| formula | symmetry | experiment | theory | volume [Å³/atom] |
|---|---|---|---|---|
| Zr12Tl3Sn | Im-3m, no. 229 | - | r²SCAN | 22.3 |
| brownmillerite Sr2Fe2O5 | Ima2, no. 46 | volume 13.57 Å³/atom (diffraction) | r²SCAN+U+rVV10 | 13.5 |
| AgGe2Te3 | C2/m, no. 12 | - | r²SCAN+rVV10 | 28.3 |
| Bi4InSe7 | R-3m | - | r²SCAN+rVV10 | 29.1 |
| pseudobrookite-type Ga2TiO5 | - | - | r²SCAN | 11.1 |
| Pd7Cu | Fm-3m, no. 225 | - | r²SCAN | 14.6 |
| BaHgS2 | Pmc21, no. 26 | volume 27.86 Å³/atom (296 K, diffraction) | r²SCAN+rVV10 | 27.8 |
| Ni5Rh4 | I4/mmm, no. 139 | - | GGA-PBEsol | 11.9 |